compound; symmetry; case; experiment; method; remark; result
PtPdGeSi; No. 6; 1/1 superlattice; -; PET-MAD-S 1.6 (machine-learned potential); -; bulk modulus 144 GPa
CoCl2; -; ultrathin sheet, two stacked monolayers, same orientation, chlorine above deeper-lying chlorine; -; LDA+U; -; net spin moment 1.00 Bohr magnetons per atom
CdSiSeTe2; -; sheet; -; rSCAN; doubtful; DOS near EF (about ±0.2 eV) 0.343 states/eV per atom
BiNa2SbS3Te; No. 8; 1/1 superlattice; -; DFT (LDA); -; atomic volume 24.3 A^3/atom
ordered NiGe0.5Si0.5; No. 11; -; -; DFT (PBE); -; atomic volume 13.0 A^3/atom
CoFeB2; No. 31; -; -; DFT (PBEsol); -; net spin moment 0.28 Bohr magnetons per atom
MoWP2SbAs; No. 8; 1/1 superlattice; -; MACE-MPA-0 (machine-learned potential); -; atomic volume 17.1 A^3/atom
Zn2GeSe2S2; No. 42; 1/1 superlattice; -; HSE06@PBE; -; computed band gap Eg 2.82 eV
TaS2; -; ultrathin sheet, parallel bilayer, S-on-S stacking; -; r²SCAN+D3(BJ); -; "a-axis length 3.368 Å; mean nearest-neighbour (NN) spacing 2.466 Å; thickness between the outermost atoms 9.520 Å; spacing d between monolayer centers in the bilayer 6.482 Å"
Tl4EuSr; No. 187; 1/1 superlattice; -; LAK; doubtful; "DOS near EF (about ±0.4 eV) 0.459 states/eV per atom; spin polarization around the Fermi energy 59.08 %"
MoSe2; -; sheet; -; DFT (LDA); -; computed minimum direct band gap 1.630 eV
CdCl2; -; ultrathin sheet; -; PBE+D3; -; E_vac − E_CBM 4.11 eV
NiPtFe2; P4/mmm; 2 + 2 superlattice; -; RPBE; -; net spin moment 1.66 Bohr magnetons per atom
InSe; -; ultrathin sheet, two monolayers stacked with a 180° twist, selenium above indium; -; PBE+D3; -; E_vac − E_CBM 4.62 eV
Ni6MoSn; No. 25; 1/1 superlattice; -; DFT (PBEsol); -; "ρ_calc 9.880 g/cc; mean nearest-neighbour (NN) spacing 2.496 Å; a-axis length 4.191 Å; b-axis lattice constant 5.108 Å; c-axis length 4.450 Å; average nearest-neighbor distance around Mo (CN = 12) 2.551 Å"
SbAsS2I2; P21/m; 4 + 4 superlattice; -; r²SCAN+D3(BJ); -; effective mass of electrons 0.33 mₑ
Ag2AlInTe4; I-4; 1 + 1 superlattice; -; DFT (PBEsol); -; computed band gap Eg 0.54 eV
CuAu-ordered Ga0.5In0.5P; -; -; -; MS2; -; hole effective mass (harmonic mean over directions) 0.203 mₑ
ordered Zr0.5Ti0.5Br; -; ultrathin sheet, 2L, θ = 0°, Br-over-hollow registry; -; PBE+D3(BJ); -; "DOS near EF (about ±0.2 eV) 0.602 states/eV per atom; interlayer binding energy of the bilayer 0.358 J/m^2"
WSe2; -; ultrathin sheet, two monolayers stacked with a 180° twist, selenium above selenium; -; DFT (LDA); -; E_vac − E_CBM 3.85 eV
orthorhombic FeS2; -; -; a = 4.445, b = 5.425, c = 3.386 Å (diffraction, on the paper's own axes), density 4.89 g/cm³ (marcasite, specific gravity); DFT (PBEsol); -; "a-axis length 4.370 Å; b-axis lattice constant 5.338 Å; c-axis length 3.347 Å; ρ_calc 5.103 g/cc; mean nearest-neighbour (NN) spacing 2.195 Å; average nearest-neighbor distance around S (CN = 4) 2.216 Å"
CuAu-ordered In0.5Ga0.5Sb; -; 1/1 superlattice; -; AM05; -; atomic volume 32.3 A^3/atom
zinc-blende AlAs; F-43m; -; shear modulus 42.4 GPa, Young's modulus 116 GPa, C11 119.3 GPa (zinc blende, 300 K), C12 57.2 GPa (zinc blende, 300 K), C44 57 GPa (zincblende, 298 K), Poisson's ratio 0.26 (zincblende); PBE+D3(BJ); -; "Voigt–Reuss–Hill shear modulus 40.19 GPa; aggregate Young's modulus Y (VRH) 101.9 GPa; stiffness matrix element C11 109.1 GPa; stiffness matrix element C12 55.26 GPa; stiffness matrix element C44 52.61 GPa; νH 0.268"
WFe2Al; Fm-3m; -; -; DFT (LDA); -; "DOS near EF (about ±0.4 eV) 0.797 states/eV per atom; spin polarization around the Fermi energy 44.96 %; highest spin magnetic moment among all atomic sites 0.431 μB"
Lu2ScLaO6; No. 156; 1/1 superlattice; -; MACE-MPA-0 (machine-learned potential); -; "stiffness matrix element C11 206.6 GPa; stiffness matrix element C12 164.7 GPa; stiffness matrix element C13 98.75 GPa; stiffness matrix element C33 166.4 GPa; stiffness matrix element C44 71.49 GPa"
LaTeF; P63mc; -; -; DFT (PBEsol); -; "stiffness matrix element C33 117.9 GPa; stiffness matrix element C44 2.35 GPa; highest Γ-point phonon frequency of the simulation cell 238.9 cm^-1; νH 0.407"
BAlSbAs; No. 7; 2/2 superlattice; -; DFT (LDA); doubtful: so small a gap may close between the k-points; computed band gap Eg 0.04 eV
InN; -; -; formation enthalpy -4.8 kcal/mol (298 K); PET-OMAD-S (machine-learned potential); -; E_form -0.02 eV per atom
PtLaSi; No. 109; -; -; DFT (r2SCAN); -; E_form -1.26 eV per atom
PbSnSeTe; No. 123; -; -; SevenNet-l3i5 (machine-learned potential); -; E_form -0.39 eV per atom
ordered AlSe0.5S0.5; -; ultrathin sheet; -; PBE+D3(BJ); -; E_form -0.73 eV per atom
ScBiO3; No. 161; -; -; DFT (r2SCAN); doubtful: it includes the strain energy of another functional's geometry; E_form -2.58 eV per atom